compound, symmetry, system, method, theoretical minimum vertical band gap [eV], expt.
GeO2 (germania), C2/c, +1.6% biaxial strain in the (001) plane, PBEsol, 3.300, "unstrained GeO2 (rutile, P42/mnm): band gap = 4.68 eV (10 K, optical absorption)"